Calculated properties

Al(TeO3)F (P2_1/c) | HSE06 | computed least direct gap: 5.48 eV | computed band gap with spin-orbit coupling: 5.36 eV | computed least direct gap with spin-orbit coupling: 5.38 eV
Cs3GdP2S8 (P2_1) | r2SCAN+rVV10 | computed least direct gap: 2.30 eV
InSbS3 (C2/m) | HSE06 | computed least direct gap: 1.92 eV | computed band gap with spin-orbit coupling: 1.67 eV | computed least direct gap with spin-orbit coupling: 1.88 eV
zinc hydroxide (P2_12_12_1) | HSE06 | computed least direct gap: 4.91 eV | computed band gap with spin-orbit coupling: 4.91 eV
Ba2CrO4 (P21/c) | HSE06 | computed least direct gap: 3.50 eV
C14H8S2 (P2_1/c) | HSE06 | computed least direct gap: 3.37 eV | computed band gap with spin-orbit coupling: 3.37 eV; vs lab value: optical gap = 3.25 eV (powder, absorption edge in diffuse reflectance)
LiTl3O2 (C2/m) | HSE06 | computed least direct gap: 1.39 eV | computed band gap with spin-orbit coupling: 1.12 eV | computed least direct gap with spin-orbit coupling: 1.35 eV
Sr3Sm2PuN6 (C2/m) | HSE06 (remark: 4f levels left out) | computed least direct gap: 1.67 eV